cubic strontium titanium oxide(112̄0) surface by band alignment in G0W0 (on r2SCAN's bands) (remark: about 0.3 eV more on a face of like energy) → ionisation energy by G0W0 7.28 eV, electron affinity by G0W0 at the most stable face 3.61 eV [measured: SrTiO3 (Pm-3m): electron affinity = 3.9 eV; SrTiO3 (cubic perovskite, Pm-3m): ionisation energy = 7.5 eV ((001) face, photoelectron spectroscopy)]
KAgBi₂O₄(201̄) surface (space group C2/m, monoclinic) by band alignment in G0W0 (on r2SCAN's bands) → ionisation energy by G0W0 4.17 eV, electron affinity by G0W0 at the most stable face 0.94 eV